Crystal; Space group; Case; Functional; Remark; Result; experimental value
LiBiTe₂; R3̄m; -; r2SCAN meta-GGA; -; conduction-band effective mass 0.19 mₑ; -
wolframite-type MgMoO4; P2/c; -; r2SCAN+rVV10; doubtful; directionally averaged hole effective mass (harmonic mean) 2.817 mₑ; -
CoPtW₂P₄; P3̄m1; -; DFT (PBEsol); -; E_form -0.52 eV atom⁻¹; -
TaTiWMo; F-43m; -; DFT (PBEsol); -; "single-crystal elastic constant C44 53.73 GPa; direction-averaged Drude plasma frequency 8.084 eV; direction-averaged ρλ 4.787 10⁻¹⁶ Ω m²; Poisson's ratio from the Hill-averaged bulk and shear moduli 0.378; polycrystalline longitudinal sound velocity 4.780 km/s; aggregate shear-wave velocity V_S 2.118 km/s"; -
Ca₃Be₂Cu₂As₄; P3̄m1; -; vdW-DF-cx; -; density of states within about 0.4 eV of the Fermi energy 0.154 states/eV per atom; -
NbW₂C₂N; Amm2; -; HISS; -; "density of states within about 0.2 eV of the Fermi energy 0.049 states/eV per atom; Hill shear modulus 309.3 GPa; Hill-averaged Young's modulus 744.4 GPa; Poisson's ratio from the Hill-averaged bulk and shear moduli 0.203; polycrystalline longitudinal sound velocity 7.884 km/s; aggregate shear-wave velocity V_S 4.811 km/s"; -
hafnium oxide; P4₂/nmc; uniaxial ε_[110] = +2%, ε_⊥ = 0; DFT (PBEsol); -; "strain energy 6.543 meV/atom; uniaxial stress (tension positive) 9.433 GPa"; -
In₅PSb₄; R3m; ε_biax = -1.5% in the (0001) plane; DFT-LDA; -; density of states within about 0.2 eV of the Fermi energy 0.047 states/eV per atom; -
In₂GaAlAsP₃; Cm; -; HSE06 hybrid DFT; -; calculated band gap E_g 1.84 eV; -
Na₂LiN₉; C2/m; -; SevenNet-l3i5 (machine-learned potential); -; E_form -0.17 eV atom⁻¹; -
CsSrH₂F; P4/mmm; 0.5 GPa; r2SCAN+D3(BJ)-ATM; -; "lowest zone-centre optic mode frequency (negative when imaginary) 51.03 cm^-1; mean clamped-ion dielectric constant 2.784; n_∞ (orientational average) 1.668; birefringence n_∥ − n_⊥ relative to the optic axis -0.008"; -
Ti₅Ru; Cmmm; +1% [100] uniaxial strain; r2SCAN meta-GGA; -; "a 4.569 angstrom; b lattice parameter 13.90 angstrom; lattice constant c 3.084 angstrom; density 5.769 g/cc; avg. NN distance r_NN 2.663 angstrom; distance from ruthenium to the closest atom in its first coordination shell 2.543 angstrom"; -
B19 TiAu martensite; -; ε_biax = +1.5% in the (001) plane; r2SCAN meta-GGA; -; "mean Fermi velocity ⟨v_F⟩ 3.674 10⁵ m/s; electron spin polarization in an energy window around E_F 6.57 %; largest atomic spin magnetic moment 1.018 μB; strain energy 5.083 meV/atom; ⟨σ_∥⟩ (tension positive) 3.040 GPa"; unstrained TiAu (orthorhombic Pmma): ordered moment 0.15 μB (for Ti, neutron diffraction)
Sc₂AuZnSi₂; P6̄m2; -; SevenNet-0 (machine-learned potential); -; lowest zone-centre optic mode frequency (negative when imaginary) -84.85 cm^-1; -
AgGaSTe; Cc; -; HSE06 hybrid DFT; -; conduction-band effective mass 0.14 mₑ; -
nickel orthosilicate; Fd3̄m; -; TASK; -; largest atomic spin magnetic moment 1.682 μB; Ni2SiO4 (Pnma): ordered moment 2.03 μB (for Ni, 2 K, neutron powder diffraction)
Mg₃MnSe₂Te₂; R3m; -; rSCAN; "not the ground state; doubtful"; conduction-band effective mass 5.86 mₑ; -
Fe3Al; Fm-3m; +1% biaxial strain in the (001) plane; r2SCAN+SOC; -; magnetization M 1.85 μ_B/atom; unstrained Fe3Al (Fm-3m): saturation moment per atom 1.3 μB
Cs2Ag2TiTe4; C222; -; DFT-LDA; doubtful: it includes the strain energy of another functional's geometry; E_form -0.70 eV atom⁻¹; -
Mg₂Te₃O; P2₁; -; DFT-LDA; -; E_form -1.07 eV atom⁻¹; -
RbAgBr₂; R3̄m; -; PET-OMat-S (machine-learned potential); -; E_form -1.11 eV atom⁻¹; -
CsRbCdSnCl₆; R3; -; DFT (PBEsol); -; conduction-band effective mass 0.35 mₑ; -
Sc₂Cu₃Ga; R3̄m; -; DFT (PBEsol); -; bulk elastic modulus 116 GPa; -
Cs2CoF6; Fm-3m; -; LDA+U; -; magnetization M 0.56 μ_B/atom; -
Ga₄Al₃P₄As₃; R3m; -; TASK; doubtful; conduction-band effective mass 0.33 mₑ; -
Pb5SnSe3Te3; P3m1; -; revTPSS; doubtful; conduction-band effective mass 0.13 mₑ; -
Ti2Sn; P63/mmc; +3% biaxial strain in the (0001) plane, other dimensions held; r2SCAN meta-GGA; -; lowest zone-centre optic mode frequency (negative when imaginary) 88.73 cm^-1; -
defect chalcopyrite CdAl₂Te₄; I4̄; -; HSE06 hybrid DFT; doubtful: it includes the strain energy of another functional's geometry; E_form -0.61 eV atom⁻¹; -
BaAuSn; P63/mmc; +0.75% biaxial strain in the (11-20) plane; HSEsol; -; lowest zone-centre optic mode frequency (negative when imaginary) 33.60 cm^-1; -
Nb₂Al; Fmmm; -; N12; -; calculated band gap E_g 0.00 eV; Nb2Al (phase not stated): band gap 0 eV (metallic, no gap)
Ir₄Ni; Immm; -; HSE06 hybrid DFT; -; calculated band gap E_g 0.00 eV; -
Sr₂AgP; R3̄m; -; MACE-MPA-0 (machine-learned potential); -; "Hill shear modulus 13.11 GPa; Hill-averaged Young's modulus 34.34 GPa; single-crystal elastic constant C11 59.03 GPa; single-crystal elastic constant C12 20.26 GPa; single-crystal elastic constant C13 21.13 GPa; single-crystal elastic constant C33 35.29 GPa"; -